Computed values

We ran r²SCAN on hexagonal close-packed Y and found that its V/N is 33.5 Å^3/atom. When it is measured, the volume is 33.79 Å³/atom (diffraction).
We ran SevenNet-0 (machine-learned potential) on elpasolite Cs2LiLaBr6 and found that its V/N is 37.5 Å^3/atom.
We ran PBEsol on tetragonal O4 Ti1 Zr1 (space group I-4m2) (+2.4% uniaxial strain along [110]) and found that its calculated electronic band gap is 2.22 eV. As measured, unstrained O4 Ti1 Zr1 (alloy, Pbcn) has a band gap of 3.65 eV (diffuse reflectance at room temperature).
When ZrRu2Nb2N5 (space group Imm2) (at 10 GPa) is calculated with PBE, the lattice parameter a is 3.231 Å, the b is 4.331 Å, the unit cell dimension c is 14.71 Å, the density is 8.860 g/cm3, the nearest-neighbor distance averaged over all atoms is 2.138 Å and the minimum first-shell distance around N is 2.103 Å.